Simulation summary

According to r²SCAN+U+rVV10, vanadium pentoxide (space group #12) has a volume per atom of 12.4 Å³/atom. When it is measured, the volume is 12.42 Å³/atom (diffraction).
At the r2SCAN level, parawollastonite (calcium metasilicate) shows a volume per atom of 13.2 Å³/atom. Experiment gives it a volume of 13.15 Å³/atom (diffraction).
At the rev-vdW-DF2 level, SiAs2Se4 (space group #10) (no spin) shows a volume per atom of 26.3 Å³/atom.
At the r2SCAN level, the sodium zinc phosphide Na4ZnP2 (space group #166) shows a volume per atom of 24.8 Å³/atom.
According to r²SCAN+rVV10, the barium yttrium telluride BaY3Te4 (space group #186) has a volume per atom of 31.9 Å³/atom.
At the r²SCAN+U level, SrMnO3 (space group Pm-3m) shows a volume per atom of 11.0 Å³/atom. Experimentally, SrMnO3 (P63/mmc) has a volume of 11.64 Å³/atom (diffraction).
According to r2SCAN, AlZn2PN4 (space group #39) has a volume per atom of 10.4 Å³/atom.
At the r²SCAN+rVV10 level, the sodium iridium selenide NaIrSe2 (space group #194) shows a volume per atom of 20.6 Å³/atom.
At the HSE06+D3 level, Bi2Ca2TeI2 (space group #166) shows a volume per atom of 35.1 Å³/atom.
At the r²SCAN+U level, the copper indium oxide Cu2In2O5 (space group #33) shows a volume per atom of 11.9 Å³/atom. Measurements on it find a volume of 11.85 Å³/atom (diffraction).
According to r2SCAN, TaHfCN (space group #160) has a volume per atom of 11.4 Å³/atom.
According to r²SCAN+rVV10, ZnCdHg2SeS3 (space group #4) has a volume per atom of 24.4 Å³/atom.
At the r2SCAN level, the lithium chromium titanium nitride Li2CrTi9N12 (space group #65) shows a volume per atom of 9.3 Å³/atom.
According to HSE06+D3, H2O (space group C2221) has a volume per atom of 8.5 Å³/atom. Experimentally, H2O (C2221) has a volume of 8.13 Å³/atom (diffraction).
At the r2SCAN level, intermetallic MnCo3 (space group #166) shows a volume per atom of 11.6 Å³/atom.
At the r2SCAN level, intermetallic Mg2AuGa8 (space group #123) shows a volume per atom of 18.2 Å³/atom.
According to r2SCAN, the titanium aluminum oxide Ti6Al2O (space group #164) has a volume per atom of 15.0 Å³/atom.
At the r2SCAN level, Ni13O14 (space group R-3) shows a volume per atom of 9.2 Å³/atom.
According to r2SCAN, manganese selenide (space group #194) has a volume per atom of 19.8 Å³/atom. Experimentally, MnSe (P63mc) has a volume of 24.70 Å³/atom (diffraction).
At the PBEsol level, dihafnium nitride (space group #164) shows a volume per atom of 15.2 Å³/atom.
According to r2SCAN, the gold germanide AuGe (space group #51) (no spin) has a volume per atom of 20.5 Å³/atom.
At the r2SCAN level, Ti3TaO8 (space group P-4m2) shows a volume per atom of 11.9 Å³/atom.
At the r²SCAN+U level, the lead copper tungsten oxide PbCu2WO6 (space group #63) shows a volume per atom of 13.9 Å³/atom.
According to r²SCAN+U+rVV10, NiO2 (space group Pnnm) has a volume per atom of 8.8 Å³/atom.
According to optB86b-vdW, the potassium platinum tin sulfide K2Pt3SnS6 (space group #166) has a volume per atom of 23.4 Å³/atom.
At the PBE0 level, Mg2Ti3O8 (space group P-1) shows a volume per atom of 10.5 Å³/atom.
According to r²SCAN+rVV10, nitrosonium hexafluorophosphate (space group #19) has a volume per atom of 11.7 Å³/atom.
At the r²SCAN+U level, the palladium vanadium oxide PdV4O9 (space group #85) shows a volume per atom of 10.9 Å³/atom.
According to r2SCAN, V3Ti4SbO18 (space group #1) has a volume per atom of 10.6 Å³/atom.
According to r2SCAN, the cesium nickel oxide Cs2Ni2O3 (space group #12) has a volume per atom of 24.7 Å³/atom.
At the HSEsol level, zinc sulfide (space group #136) shows a volume per atom of 20.3 Å³/atom. As measured, ZnS (16-layer polytype, P63mc) has a volume of 19.78 Å³/atom (diffraction).
According to r2SCAN, Pd2PtCdIn2 (space group Pmc21) has a volume per atom of 17.4 Å³/atom.